DFT results

r²SCAN gives FeCaRbCsH6 (P3m1, #156) a volume of 18.5 Å³/atom.
LDA predicts that WSiSe (P4/nmm, #129) has a volume of 16.7 Å³/atom.
HSE06 predicts that InAl3Cu2Ag (Amm2, #38) has a volume of 16.3 Å³/atom.
rev-vdW-DF2 predicts that SbI2 (C2/m, #12) (remark: doubtful) has a volume of 39.3 Å³/atom.
r²SCAN predicts that Ba5Ga5Ge (P-6m2) has a volume of 30.2 Å³/atom.
r²SCAN predicts that GaEr3O (Pm-3m, #221) has a volume of 20.3 Å³/atom.
r²SCAN predicts that CaAg6Sb2 (P4/mmm) has a volume of 21.6 Å³/atom.
PBEsol predicts that Cu4Ti (I4/m, #87) (+4.5% biaxial strain in the (001) plane) has a volume of 12.4 Å³/atom.
r²SCAN gives L12 Fe3Ge (+1% biaxial strain in the (001) plane) a volume of 12.4 Å³/atom. In experiments on unstrained Fe3Ge (P63/mmc), the volume is 12.21 Å³/atom (diffraction).
r²SCAN+SOC predicts that CuPtSr2 (P63/mmc, #194) (+1.5% biaxial strain in the (0001) plane) has a volume of 32.9 Å³/atom.
HSE06+D3(BJ) gives skippenite (Bi2Se2Te) (R-3m) a volume of 28.9 Å³/atom. When it is measured, the volume is 29.43 Å³/atom (diffraction).
r²SCAN0 gives GaVF3 (Pm-3m, #221) a volume of 14.0 Å³/atom.
PET-OMAD-S (machine-learned potential) gives Hf2CS MAX phase (-1% biaxial strain in the (0001) plane) a volume of 14.3 Å³/atom.
LDA gives TcCsF6 (R-3m, #166) a volume of 15.5 Å³/atom.
r²SCAN+rVV10 predicts that AlScY6N8 (P2/m, #10) has a volume of 13.4 Å³/atom.
LDA predicts that MgCN2 (R-3m) (-1.5% biaxial strain in the (11-20) plane) has a volume of 10.2 Å³/atom.